Calculated properties

crystal; symmetry; case; functional; result; expt.
AgNiF3; C2/m, monoclinic; -; r2SCAN+U; ΔHf -1.84 eV per atom; -
K2TlBi; P63/mmc; -; DFT-PBE; "density 4.90 g/cm3; energy above the lowest-energy combination of other phases 27 meV atom⁻¹; energy of cohesion 1.84 eV per atom; density of states at the Fermi energy 0.44 per eV per atom"; -
KTiCl3; C2/m; -; r2SCAN+U+rVV10; "degree of spin polarisation of a current flowing in the best direction 0.0 %; largest altermagnetic band splitting 0.00 eV; average altermagnetic (AM) splitting of opposite-spin bands 0.000 eV"; -
potassium ferrate(V); I-42m, tetragonal; -; DFT-r2SCAN; "density 2.65 g/cm3; energy of cohesion 3.86 eV per atom"; -
CsFeOSe; P41, tetragonal; -; DFT-r2SCAN; total magnetic moment per atom 0.00 Bohr magnetons per atom; -
Na3AuS2; R-3c; -; DFT-HSE06; volume 23.5 A^3/atom; volume 23.31 Å³/atom (diffraction)
K4SnSb2F14; P-1, triclinic; -; DFT-r2SCAN; calculated electronic band gap 4.83 eV; -
PdAsS; C2/c, monoclinic; -; DFT-HSE06; calculated electronic band gap 1.45 eV; -
TaCoIr; P63/mmc; -; DFT-r2SCAN; ΔHf -0.43 eV per atom; -
La2GeBr2; R-3m, rhombohedral; -; vdW-DF-cx; total magnetic moment per atom 0.00 Bohr magnetons per atom; -
FeNiB2; Pmc21; no spin; DFT-r2SCAN; volume 7.7 A^3/atom; -
Ba3ZnMn2O6; C2; -; DFT-HSE06; "calculated direct band gap 3.06 eV; density 5.47 g/cm3"; -
Ca2PbCl6; R-3m, rhombohedral; -; r2SCAN+rVV10; total magnetic moment per atom 0.00 Bohr magnetons per atom; -
Rb2BiTaO6; Fm-3m; -; DFT-HSE06; "calculated direct band gap 2.00 eV; density 7.91 g/cm3; energy above the lowest-energy combination of other phases 87 meV atom⁻¹"; -
BaPtCl6; R-3; -; DFT-r2SCAN; "density 4.47 g/cm3; energy above the lowest-energy combination of other phases 36 meV atom⁻¹; energy of cohesion 3.44 eV per atom"; -
CaY2Te2Se2; P2/m, monoclinic; -; HSEsol; "calculated direct band gap 1.61 eV; calculated electronic band gap Eg with SOC included 1.36 eV; density 4.87 g/cm3; energy above the lowest-energy combination of other phases 24 meV atom⁻¹"; -